LaCrGe3 (P63/mmc) was studied in r2SCAN, where its calculated electronic band gap equals 0.00 eV. In experiments on it, the band gap is 0 eV (hexagonal, metallic, no gap). orthorhombic CsNa3P4O12·4H2O (Imm2) was studied in r²SCAN+rVV10, where its net spin moment equals 0.00 μ_B/atom. hexagonal Ti4SiN3 (P63/mmc) was studied in r2SCAN, where its mass density equals 4.99 g/cc, its energy relative to competing phases equals 32 meV per atom, its cohesive energy per atom equals 6.34 eV/atom and its DOS at the Fermi level equals 0.45 per eV per atom. Within r²SCAN+rVV10, alpha-ZrNI is found to have a cell volume per atom of 24.3 A^3/atom. Within optB86b-vdW, tetragonal MgHf (P4/nmm) is found to have an E_f of 0.01 eV/atom. Within the RPA on formation and cohesion (on r²SCAN's orbitals), Ir6Ga3Sn2B2 (P-62m) (remark: from white Sn) is found to have a formation energy from exact exchange plus RPA correlation (EXX+RPA) of -0.40 eV/atom. tetragonal Ag3PS4 (I-42m) was studied in HSE06, where its cell volume per atom equals 22.1 A^3/atom. In the lab, Ag3PS4 (Pmn21) shows a volume of 21.32 Å³/atom (diffraction). Mo3B2 (P4/mbm) was studied in r²SCAN+DMFT at 600 K with a fixed double counting, paramagnetic, where its DMFT gap in the paramagnetic phase equals 0.0 eV, its mass enhancement m*/m from DFT+DMFT equals 1.09, its electronic specific heat coefficient γ per formula unit from dynamical mean-field theory equals 5.8 mJ/(mol K²), its DMFT instantaneous local magnetic moment equals 1.712 Bohr magnetons and its long-time μ_loc (DMFT) equals 0.07 Bohr magnetons. Sr(OH)Cl (P63mc) was studied in r2SCAN, where its mass density equals 3.13 g/cc, its energy relative to competing phases equals -49 meV per atom and its cohesive energy per atom equals 4.42 eV/atom. Within r2SCAN, tetragonal Mn4FeAl5 (P4/mmm) is found to have a highest magnetic moment on any atom of 3.15 Bohr magnetons, a net magnetization of 0.00 T, an abs((N_↑ − N_↓)/(N_↑ + N_↓)) at EF of 0.00 % and a lowest energy among non-FM spin configurations, referenced to FM of -40 meV per magnetic atom. Within r2SCAN, Gd2S3-type Sc2O3 (Pnma) is found to have a mass density of 4.44 g/cc, an energy relative to competing phases of 151 meV per atom and a cohesive energy per atom of 7.02 eV/atom. When Sc2O3 (Ia-3) is measured, the cohesive energy is 7.03 eV per atom (with the zero-point motion left in, extrapolated to 0 K, from enthalpies of formation and atomisation). When Sc2O3 (body-centred cubic, Ia-3) is measured, the density is 3.864 g/cm³. Within r2SCAN, hexagonal InTaSe2 (P-6m2) is found to have a net spin moment of 0.00 μ_B/atom. cubic NdCu3Fe4O12 (Im-3) was studied in r²SCAN+U+rVV10 (remark: 4f moments left out), where its net spin moment equals 0.00 μ_B/atom. Within r²SCAN+U, tetragonal Fe29InO40 (I-4) is found to have a cell volume per atom of 10.9 A^3/atom. Within r²SCANh, AcN (P63mc) is found to have a net spin moment of 0.00 μ_B/atom. rock-salt LiCl was studied in r2SCAN, where its bulk modulus equals 35 GPa. Experiment gives LiCl (Fm-3m) a bulk modulus of 29.8 GPa (rocksalt, 298 K, isothermal, from compiled compressibilities). Within r2SCAN, triclinic Na4GeO4 (P-1) is found to have a mass density of 3.14 g/cc, an energy relative to competing phases of -123 meV per atom and a cohesive energy per atom of 4.05 eV/atom. Within r2SCAN, YCo3B2 (P6/mmm) is found to have a highest magnetic moment on any atom of 0.62 Bohr magnetons, a net magnetization of 0.00 T, an abs((N_↑ − N_↓)/(N_↑ + N_↓)) at EF of 0.00 % and a lowest energy among non-FM spin configurations, referenced to FM of -16 meV per magnetic atom. trigonal CsPr(TeO3)2 (P-3m1) was studied in r²SCAN+rVV10, where its E_f equals -1.87 eV/atom. Within r2SCAN, orthorhombic Fe5B6 (Cmmm) is found to have a mass density of 6.60 g/cc, an energy relative to competing phases of 54 meV per atom, a cohesive energy per atom of 5.68 eV/atom and a DOS at the Fermi level of 0.47 per eV per atom. The (11-20) face of rhombohedral Ir2Pb3 (R-3c) was studied in r2SCAN, where its surface formation energy equals 0.90 J/m². Within HSE06, PaCF (C2/m) is found to have a calculated minimum direct band gap of 0.87 eV. monoclinic SrMgFe4O7 (Cc) was studied in r²SCAN+U, where its highest magnetic moment on any atom equals 3.69 Bohr magnetons, its net magnetization equals 0.00 T and its lowest energy among non-FM spin configurations, referenced to FM equals -87 meV per magnetic atom. Within r2SCAN, orthorhombic HfTiZnN (Cmcm) is found to have a net spin moment of 0.00 μ_B/atom. tetragonal RbCr4O8 (I4/m) was studied in r²SCAN+DMFT on the frontier bands at 600 K, paramagnetic, where its PM-phase gap of the frontier-band model within DMFT equals 0.0 eV and its long-lived local moment from DMFT on the frontier bands equals 2.2 Bohr magnetons. Within r2SCAN, Co2CuGe2 (P3m1) is found to have a shear modulus of elasticity of 69 GPa and an elastic modulus (E) of 180 GPa. orthorhombic CdAlSbS (Pca21) was studied in r²SCAN+rVV10, where its E_f equals -0.55 eV/atom. Within r2SCAN, rhombohedral TbNi12B6 (R-3m) is found to have a bulk modulus of 215 GPa. H-phase Ti2AlC was studied in r2SCAN, where its E_f equals -0.79 eV/atom. Within the RPA on formation and cohesion (on r²SCAN's orbitals), hexagonal Sr2Pt7Al12 (P-6) is found to have a cohesive energy in the random-phase approximation of 4.80 eV/atom and a formation energy from exact exchange plus RPA correlation (EXX+RPA) of -0.96 eV/atom. hexagonal Mn5Si3 was studied in r2SCAN, where its stabilization energy of the best altermagnetic state over the best non-altermagnetic state equals -216.2 meV per magnetic atom. hexagonal Y3CuSnSe7 (P63) was studied in r2SCAN, where its net spin moment equals 0.00 μ_B/atom.